compound & symmetry & case & theory & remark & result & experimental value \\
\hline
PbS (lead sulfide) & No. 38 & +1.5% (001) biaxial strain & HSE06 hybrid DFT & doubtful: two programs disagree under PBEsol & lattice parameter b 11.34 Å & - \\
C₁₂H₁₁Cl₃CoN₆ & No. 2 & - & r2SCAN+D3(BJ) & - & lattice parameter b 9.681 Å; cell length c 12.36 Å; ρ_calc 1.746 g/cm³; mean nearest-neighbour (NN) spacing 1.250 Å; min. Cl–1NN distance 2.025 Å; longest Cl–neighbour distance in the first coordination sphere 2.542 Å & a = 6.717, b = 9.674, c = 12.513 Å (single crystal, 100 K, single-crystal X-ray diffraction, on the paper's own axes) \\
monoclinic niobium ditelluride & No. 12 & -0.5% (100) biaxial strain & r2SCAN meta-GGA & - & lattice parameter b 3.675 Å; cell length c 9.558 Å; ρ_calc 7.021 g/cm³; mean nearest-neighbour (NN) spacing 2.749 Å; min. Te–1NN distance 2.675 Å; longest Te–neighbour distance in the first coordination sphere 2.931 Å & NbTe2 (C2/m): a = 19.39, b = 3.64, c = 9.38 Å (powder, X-ray diffraction, on the paper's own axes); unstrained NbTe2 (C2/m): density 7.62 g/cm³ \\
GaAuClBr₃ & No. 1 & - & DFT (PBEsol) & - & lattice parameter b 6.464 Å; cell length c 6.710 Å; ⟨dNN⟩ (Au site, 4-fold coordination) 2.874 Å & - \\
C₁₀H₁₆O₅ & No. 1 & at 1 GPa & rVV10 & doubtful & lattice parameter b 6.468 Å & - \\
HfCs₂F₄Br₂ & No. 12 & +3% (001) biaxial strain & r2SCAN meta-GGA & - & lattice parameter b 6.608 Å; cell length c 5.374 Å; ρ_calc 4.288 g/cm³; mean nearest-neighbour (NN) spacing 2.366 Å; strain perpendicular to the (001) plane -2.478 % & - \\
C₄H₃N₃ & No. 7 & +4.5% uniaxial strain parallel to [001] & HSE06+D3 & doubtful: two programs disagree under rVV10 & lattice parameter b 3.782 Å & C4H3N3 (Pc): a = 5.723, b = 3.696, c = 10.244 Å (158 K, on the paper's own axes) \\
C₇H₁₀O₅ & No. 1 & - & r2SCAN+rVV10 & - & lattice parameter b 5.330 Å; ρ_calc 1.591 g/cm³; mean nearest-neighbour (NN) spacing 1.118 Å & - \\
C16H22O8 & P-1 & - & rVV10 & - & lattice parameter b 7.539 Å; cell length c 9.183 Å; ρ_calc 1.370 g/cm³; mean nearest-neighbour (NN) spacing 1.152 Å & a = 7.752, b = 9.354, c = 6.814 Å (293 K, X-ray diffraction, on the paper's own axes) \\
C22H14 & P-1 & at 0.5 GPa & HSE06+D3 & - & lattice parameter b 7.648 Å; cell length c 14.32 Å; ρ_calc 1.427 g/cm³; mean nearest-neighbour (NN) spacing 1.151 Å; min. C–1NN distance 1.082 Å; longest C–neighbour distance in the first coordination sphere 1.447 Å & C22H14 (P-1): a = 6.266, b = 7.775, c = 14.53 Å (single crystal, 300 K, single-crystal XRD, on the paper's own axes) \\
CS₂ (carbon disulfide) & No. 64 & at 0.5 GPa & HSE06+D3 & - & lattice parameter b 5.436 Å; ρ_calc 1.580 g/cm³; mean nearest-neighbour (NN) spacing 1.542 Å; min. C–1NN distance 1.542 Å; longest C–neighbour distance in the first coordination sphere 1.542 Å; volume change -9.607 % & CS2 (Cmce): a = 6.344, b = 5.524, c = 8.997 Å (single crystal, 143 K, single-crystal X-ray diffraction, on the paper's own axes); CS2 (Cmce) at ambient pressure: density 1.554 g/cm³ \\
IrAuCu4 & Pmmm & - & DFT (PBEsol) & doubtful & lattice parameter b 3.596 Å & - \\